With PET-OMAD-S (machine-learned potential), we obtain for ordered CoSi₀.₅Ge₁.₅ (space group Pn3̄m) a mean atomic volume of 13.9 Å3/atom.

Calculations on W2Al2S5O3 (space group Imm2) with HSE06 (remark: doubtful: the gap is so narrow that the bands may be crossed or inverted) yield a calculated E_gap of 0.13 eV.

Calculations on Zr₂AgCd (space group P4/mmm) with PBEsol yield a compression modulus of 107 GPa.

With r²SCAN+rVV10, we obtain for NaIn₃P₂Te₂ (space group P4̄m2) ((001) biaxial strain, ε = -1%) a calculated E_gap of 0.72 eV.

Calculations on HfCoNiSi₃ (space group R3m) (pressure: 6 GPa) with WC yield a N(E) within ~0.2 eV of EF of 0.346 states/eV per atom.

With TASK, we obtain for ordered Rb₀.₅Na₀.₅ZnSb (space group P3̄m1) an orientationally averaged effective hole mass (harmonic average) of 0.163 m_0.

With HSE06, we obtain for ZrRhCoAl (space group F4̄3m) (remark: not the ground state) a ΔEf of -0.96 eV/atom.

With r²SCAN+rVV10, we obtain for SrYAgSe₃ (space group Cmcm) a ΔEf of -1.76 eV/atom.

With HSE06, we obtain for BaRuAs (space group P4/nmm) ((001) biaxial strain, ε = -2%) (remark: without LO-TO splitting) a highest phonon wavenumber at q = 0 (without LO–TO splitting) of 292 cm⁻¹.

With PET-OMAD-S (machine-learned potential), we obtain for Y₂NBi (space group P4/nmm) a ΔEf of -1.41 eV/atom.

Calculations on ordered Ba₀.₈Sr₀.₂Te (space group R3̄m) (+2.4% [0001] uniaxial strain) with SevenNet-0 (machine-learned potential) (remark: without LO-TO splitting) yield a highest phonon wavenumber at q = 0 (without LO–TO splitting) of 112 cm⁻¹.

Calculations on KYS₂ (space group R3̄m) with HSE06 yield a calculated E_gap of 3.26 eV. In the lab, KYS2 (R-3m) shows a band gap of 4.01 eV (doped, band edge in photoluminescence excitation).